We ran TPSS on Co2NiRuSi8 [Fmmm] and found that its near-Fermi-level density of states (DOS, window half-width ≈ 0.4 eV) is 0.344 states/eV per atom.
We ran revPBE on a tin atom occupying a tantalum lattice site (Sn_Ta) in ordered Ta0.5Nb0.5C [P3m1, #156] (substitution level 1/9) and found that its near-Fermi-level density of states (DOS, window half-width ≈ 0.4 eV) is 0.605 states/eV per atom.
When Ga4PAsSb2 [P1, #1] is calculated with GGA-PBEsol, the near-Fermi-level density of states (DOS, window half-width ≈ 0.4 eV) is 0.052 states/eV per atom.
We ran r2SCAN meta-GGA on YSe [Immm, #71] and found that its near-Fermi-level density of states (DOS, window half-width ≈ 0.4 eV) is 0.453 states/eV per atom.
When LiGaTe2 [R3m] is calculated with DFT-LDA, the near-Fermi-level density of states (DOS, window half-width ≈ 0.4 eV) is 0.108 states/eV per atom.
We ran GGA-PBE on a neutral nitrogen-on-carbon antisite (N_C) (next to 4 Hf and 2 Ti) in TiHf7C4N4 [Pmm2, #25] (32 atoms per supercell) and found that its near-Fermi-level density of states (DOS, window half-width ≈ 0.4 eV) is 0.216 states/eV per atom.
When VWS2Se2 [P3m1, #156] is calculated with vdW-DF-C09, the near-Fermi-level density of states (DOS, window half-width ≈ 0.4 eV) is 0.332 states/eV per atom, the spin polarization around the Fermi energy is -14.87 % and the maximum local spin moment is 0.668 μ_B.
When ZrW2TaS8 [Pmm2, #25] is calculated with GFN1-xTB (tight binding) (remark: doubtful: it relaxed to a cell whose proportions differ from the given one's by over 8%), the near-Fermi-level density of states (DOS, window half-width ≈ 0.4 eV) is 0.508 states/eV per atom.
When P substituting for N in rock-salt ZrN [Fm-3m] (12.5% P) is calculated with GGA-PBE (remark: doubtful: the k-mesh, or the interpolation on it, may be too coarse), the near-Fermi-level density of states (DOS, window half-width ≈ 0.4 eV) is 0.326 states/eV per atom.
We ran r2SCAN meta-GGA on a carbon atom occupying a boron lattice site (C_B) (site 2 of 3) in TiThB4 [Cmmm, #65] (6.25% C-doped) and found that its near-Fermi-level density of states (DOS, window half-width ≈ 0.4 eV) is 0.243 states/eV per atom.
When a neutral Sn vacancy in GeSiCSn [P3m1] (36-atom cell) is calculated with GGA-PBE, the near-Fermi-level density of states (DOS, window half-width ≈ 0.4 eV) is 0.203 states/eV per atom.
We ran r2SCAN+rVV10 on a phosphorus atom occupying a selenium lattice site (P_Se) (next to 3 W) in WNbSe4 [P-6m2, #187] (6.25% P-doped) and found that its near-Fermi-level density of states (DOS, window half-width ≈ 0.4 eV) is 0.438 states/eV per atom.
When a phosphorus atom occupying a selenium lattice site (P_Se) (site 2 of 4) in Hf3WSe8 [Pmm2, #25] (substitution level 1/16) is calculated with r2SCAN+D3(BJ), the near-Fermi-level density of states (DOS, window half-width ≈ 0.4 eV) is 0.363 states/eV per atom.
When NiPd2RuGe2 [P-4m2, #115] is calculated with r2SCAN meta-GGA, the near-Fermi-level density of states (DOS, window half-width ≈ 0.4 eV) is 0.678 states/eV per atom.
When a bismuth atom occupying a silicon lattice site (Bi_Si) (next to 5 Ge and 5 W) in WGeSi [Cm, #8] (substitution level 1/12) is calculated with optB88-vdW, the near-Fermi-level density of states (DOS, window half-width ≈ 0.4 eV) is 0.221 states/eV per atom.
We ran SCAN on Sn4S5Te3 [R3m] and found that its near-Fermi-level density of states (DOS, window half-width ≈ 0.4 eV) is 0.193 states/eV per atom.
We ran GGA-PBE on Mo2Nb3TiC3 [P3m1, #156] and found that its near-Fermi-level density of states (DOS, window half-width ≈ 0.4 eV) is 0.537 states/eV per atom.
We ran rev-vdW-DF2 on NiFe [Fmmm] and found that its near-Fermi-level density of states (DOS, window half-width ≈ 0.4 eV) is 1.028 states/eV per atom, its spin polarization around the Fermi energy is -30.15 % and its maximum local spin moment is 2.553 μ_B. When NiFe (alloy, Fm-3m) is measured, the ordered moment is 2.6 μB (for Fe, neutron diffuse scattering).
We ran LDA (VWN) on PdCoSi4 [P4/mmm] and found that its near-Fermi-level density of states (DOS, window half-width ≈ 0.4 eV) is 0.230 states/eV per atom.
We ran GGA-PBE on a (11-20)-oriented CoSe surface [P6_3/mmc, #194] (d_slab = 3.5 Å) and found that its near-Fermi-level density of states (DOS, window half-width ≈ 0.4 eV) is 0.761 states/eV per atom.
We ran DFT-LDA on the neutral rhodium vacancy (V_Rh) in Al2Rh [P4/mmm, #123] (24 atoms per supercell) and found that its near-Fermi-level density of states (DOS, window half-width ≈ 0.4 eV) is 0.405 states/eV per atom.
When Al6NiRh3Ru2 [Pmmm, #47] is calculated with optB86b-vdW, the near-Fermi-level density of states (DOS, window half-width ≈ 0.4 eV) is 0.319 states/eV per atom.
When a cadmium atom occupying a gold lattice site (Cd_Au) in Al7Au3Lu [R-3c, #167] (substitution level 1/12) is calculated with r2SCAN+D3(BJ)-ATM, the near-Fermi-level density of states (DOS, window half-width ≈ 0.4 eV) is 0.150 states/eV per atom.
When Co7Zr4Si6 [Im-3m, #229] is calculated with DFT-LDA, the near-Fermi-level density of states (DOS, window half-width ≈ 0.4 eV) is 0.531 states/eV per atom.